PET-OMat-S (machine-learned potential) gives Co2Pt2NiAl (C2/m) (+3% uniaxial strain along [001]) an energy relative to the unstrained cell of 6.521 meV/atom and a uniaxial stress, positive in tension of 5.104 GPa.
N12-SX gives Zr2GeAs3 (P-4m2) a theoretical band gap of 0.00 eV.
PBEsol predicts that B1 ZnTe has a volume of 22.5 Å³/atom. When ZnTe (F-43m) is measured, the volume is 28.08 Å³/atom (diffraction).
r2SCAN+rVV10 predicts that Ni7Ag (Fm-3m, no. 225) has a formation energy of 0.18 eV/atom.
PBEsol+SOC gives Ba2CrNbO6 (Fm-3m, no. 225) (-1.6% uniaxial strain along [111]) (remark: not the ground state) a largest spin moment on one atom of 2.617 μB and a largest orbital moment on one atom, in size of 0.037 μB.
PBEsol gives Sc6CoNi (Pmmm) (-2.4% uniaxial strain along [010]) a longest distance from Sc to its first shell of neighbours of 3.321 Å and a mean transverse strain of 0.930 %.
r2SCAN predicts that Pb2FeMoO6 (P4/mmm, no. 123) (remark: doubtful) has a volume of 12.6 Å³/atom.
r2SCAN+D3(BJ) gives V2Sn3S10 (C2/m, no. 12) a formation energy of -0.69 eV/atom.
TASK predicts that BiAsSe3 (P2_1/m, no. 11) has an electron effective mass of 0.19 m_e.
PBEsol+SOC predicts that YV2O6 (P-31m, no. 162) has a largest spin moment on one atom of 0.559 μB and a largest orbital moment on one atom, in size of 0.011 μB.
vdW-DF-C09 predicts that Nb2MoSe2Te4 (P3m1, no. 156) has a density of states within about 0.2 eV of the Fermi level of 0.792 states/eV per atom.
HSE12s gives C10H8Br2Fe (P21) a theoretical band gap of 5.43 eV.
SOGGA11 gives MgYAg2 (P6_3/mmc, no. 194) (on the lattice of MgYCu2) a density of states within about 0.2 eV of the Fermi level of 0.666 states/eV per atom.
BEEF-vdW predicts that VS3 (P-1, no. 2) has a magnetic moment of 0.00 μB/atom.
r2SCAN+D3(BJ) gives ordered Mg0.5Zn1.5SnO3 (P4mm, no. 99) a hole mass (harmonic mean over directions) of 0.790 m_e and a median energy of the optical transitions of 5.735 eV.
r2SCAN predicts that Ti2FeNi9 (P4/mmm) has a bulk modulus of 213 GPa.